Calculated properties

rhombohedral perovskite NbKO3
functional: LDA
elastic stiffness c33: 278.0 GPa
elastic stiffness c44: 47.74 GPa
Hill-averaged Poisson ratio: 0.340
aggregate compressional wave velocity VP: 7.339 km/s
polycrystalline transverse sound velocity: 3.617 km/s
Debye temperature ΘD from the average sound velocity: 517.4 K

2H-MoTe2 (space group P63/mmc), at 1 GPa
functional: LDA
elastic stiffness c33: 68.74 GPa
elastic stiffness c44: 27.45 GPa
experiment: MoTe2 (P63/mmc) at ambient pressure: C33 54 GPa (Raman interlayer breathing mode frequencies), C44 25 GPa (Raman interlayer shear mode frequencies)

CdNaC12 (space group P6/mmm, hexagonal)
functional: GFN1-xTB (tight binding)
elastic stiffness c33: 29.83 GPa
elastic stiffness c44: 2.02 GPa

AlGaInN3 (space group P3m1, trigonal)
functional: PBE
elastic stiffness c33: 340.0 GPa
elastic stiffness c44: 66.40 GPa
Hill-averaged Poisson ratio: 0.277
empirically predicted hardness HV: 12.28 GPa
aggregate compressional wave velocity VP: 6.922 km/s
polycrystalline transverse sound velocity: 3.845 km/s

Zn2Mg6BN (space group P4/mmm, tetragonal)
functional: r2SCAN
elastic stiffness c33: 129.9 GPa
elastic stiffness c44: 23.26 GPa

LuLaO3 (space group P3m1, trigonal)
functional: PBEsol
elastic stiffness c33: 158.7 GPa
elastic stiffness c44: 73.51 GPa

ThInTe (space group P4/nmm)
functional: PBEsol
elastic stiffness c33: 91.45 GPa
elastic stiffness c44: 35.70 GPa
Hill-averaged Poisson ratio: 0.294
aggregate compressional wave velocity VP: 3.643 km/s
polycrystalline transverse sound velocity: 1.968 km/s
Debye temperature ΘD from the average sound velocity: 214.2 K

HfSSe (space group P3m1, trigonal)
functional: optB88-vdW
elastic stiffness c33: 39.43 GPa
elastic stiffness c44: 10.45 GPa

Cs2ClBr (space group P4/mmm, tetragonal)
functional: PBE
elastic stiffness c33: 29.74 GPa
elastic stiffness c44: 4.52 GPa
Hill-averaged Poisson ratio: 0.280
aggregate compressional wave velocity VP: 2.380 km/s
polycrystalline transverse sound velocity: 1.315 km/s
Debye temperature ΘD from the average sound velocity: 127.8 K

ScN (space group P6_3mc, hexagonal), constrained to the InN lattice
functional: PBE
elastic stiffness c33: 112.4 GPa
elastic stiffness c44: 57.07 GPa
Hill-averaged Poisson ratio: 0.244
aggregate compressional wave velocity VP: 7.121 km/s
polycrystalline transverse sound velocity: 4.141 km/s
Debye temperature ΘD from the average sound velocity: 537.5 K
experiment: unstrained ScN (Fm-3m): Debye temperature 721 K

alpha-quartz SiO2
functional: PBEsol
elastic stiffness c33: 88.64 GPa
elastic stiffness c44: 52.48 GPa
aggregate compressional wave velocity VP: 5.649 km/s
polycrystalline transverse sound velocity: 3.914 km/s
Debye temperature ΘD from the average sound velocity: 540.3 K
experiment: C33 105.75 GPa (α-quartz, single crystal, constant electric field), C44 58 GPa (α-quartz, single crystal, approximately constant field), longitudinal speed of sound 5900 m/s (quartz), transverse speed of sound 4.09 km/s (295 K, Voigt-Reuss-Hill average of measured elastic constants), Debye temperature 586 K (quartz, single crystal)

ε-Ti2N (space group P42/mnm)
functional: PBEsol
elastic stiffness c33: 459.5 GPa
elastic stiffness c44: 149.3 GPa
Hill-averaged Poisson ratio: 0.258
aggregate compressional wave velocity VP: 8.777 km/s
polycrystalline transverse sound velocity: 5.015 km/s
Debye temperature ΘD from the average sound velocity: 724.1 K

ZnCd2S3 (space group P3m1, trigonal), constrained to the Cd2ZnSe3 lattice
functional: PBE
elastic stiffness c33: 67.70 GPa
elastic stiffness c44: 18.00 GPa
Hill-averaged Poisson ratio: 0.227
aggregate compressional wave velocity VP: 3.741 km/s
polycrystalline transverse sound velocity: 2.223 km/s
Debye temperature ΘD from the average sound velocity: 242.8 K

PbCdS2 (space group P4/mmm), on the lattice of SnCdS2
functional: PBE
elastic stiffness c33: 148.2 GPa
elastic stiffness c44: 21.79 GPa
Hill-averaged Poisson ratio: 0.301
aggregate compressional wave velocity VP: 4.065 km/s
polycrystalline transverse sound velocity: 2.169 km/s
Debye temperature ΘD from the average sound velocity: 252.9 K

BiIn (space group P4/nmm, tetragonal)
functional: PBEsol
elastic stiffness c33: 44.87 GPa
elastic stiffness c44: 31.23 GPa

ScInN2 (space group P4/mmm)
functional: PBEsol
elastic stiffness c33: 309.9 GPa
elastic stiffness c44: 129.8 GPa